Simulation summary

crystal, space group, system, functional, remark, result, measured
TiMoRuCo, Pmmm, -, PBEsol, -, cell volume per atom 13.5 A^3/atom, -
ordered Cd0.5Zn0.5S0.5Se0.5, P3m1, +2.4% uniaxial strain along [0001], PBEsol, -, average transverse strain -0.737 %, -
NaHF2 (sodium bifluoride), R-3m, -3.6% uniaxial strain along [0001], PBE+D3(BJ), -, calculated lowest direct band-gap energy E_dir 6.922 eV, -
WReSe4, P-6m2, -, optB88-vdW, doubtful: it includes the strain energy of another functional's geometry, E_form -0.27 eV atom⁻¹, -
W2MoO9, Cmmm, +1% biaxial strain in the (010) plane, PET-MAD-S 1.6 (machine-learned potential), -, strain energy 3.946 meV atom⁻¹; mean in-plane stress σ∥ (positive = tensile) 4.223 GPa, -
NaAg2CrF6, P21/c, -, PBE+U, -, magnetization M 0.30 μB/atom, -
Si8C3Ge5, Pm, at 4 GPa, PBEsol, -, density of states N(E) averaged over approximately EF ± 0.4 eV 0.167 states/eV per atom, -
beta-cobalt, -, -, LDA, -, cell volume per atom 10.0 A^3/atom, volume = 11.17 Å³/atom (diffraction)
antifluorite rubidium sulfide, -, -, LDA, -, calculated lowest direct band-gap energy E_dir 2.436 eV, -
L10 FePt, P4/mmm, -, LDA (VWN), -, magnetization M 1.57 μB/atom, net moment = 1.7 μB/atom
MgCdZnO3, P3m1, -, HSE06, -, calculated energy gap 1.31 eV, -
ordered Hf0.5Zr0.5Se2, P4/nbm, -, PBE, -, electron effective mass m* 0.56 m₀, -
KScNb2O6, Amm2, -, rVV10, -, density of states N(E) averaged over approximately EF ± 0.2 eV 0.340 states/eV per atom, -
YGaN2, P4/mmm, at 3 GPa, PBE, -, lattice parameter a 3.302 Å; c 4.636 Å; volumetric mass density 6.130 g cm⁻³; mean nearest-neighbour distance 2.318 Å; mean Ga-site bond distance (CN = 6) 2.329 Å, -
Hf4CoCu, C2/m, +0.75% uniaxial strain along [010], PBE, -, calculated energy gap 0.00 eV, -
BPTe4, I222, -, PBE+D3(BJ), -, calculated energy gap 0.00 eV, -
ordered Sn0.4375Ge0.125Si0.4375, P3m1, at 3 GPa, PET-MAD-S 1.6 (machine-learned potential), -, cell volume per atom 25.4 A^3/atom, -
Li2FeO3, C2/m, -, PBEsol, -, E_form -1.81 eV atom⁻¹, -
ordered Mg0.25Zn0.75S0.25Se0.75, Pm, -2% biaxial strain in the (001) plane, LDA, -, calculated lowest direct band-gap energy E_dir 1.535 eV, -
h-tungsten trioxide, P6/mmm, -, PBEsol, -, lattice parameter a 7.407 Å; c 3.808 Å; volumetric mass density 6.382 g cm⁻³; mean nearest-neighbour distance 1.906 Å; minimum first-shell coordination distance d_min of O 1.904 Å; longest O–X distance (X = first-shell neighbor) 1.907 Å, "a = 7.298, c = 3.899 Å (diffraction); WO3 (P21/c): density = 7.16 g/cm³"
CaFeSiO4, Pnma, -, r2SCAN, -, "calculated gap between occupied and unoccupied bands at the sampled k-points (may overestimate the band gap, reported as 0 below 0.1 eV) 1.16 eV", -
IrNiSi2, P4mm, -, PET-OMat-S (machine-learned potential), without LO-TO splitting, highest optical phonon frequency at Γ 394 1/cm, -
wurtzite Si0.5Ge0.5, -, -, AM05, -, E_form 0.03 eV atom⁻¹, -
ordered Ga0.5Al1.5O3, R3, +2% uniaxial strain along [0001], PBEsol, doubtful, reciprocal of the direction-averaged inverse hole effective mass 1.838 m₀, -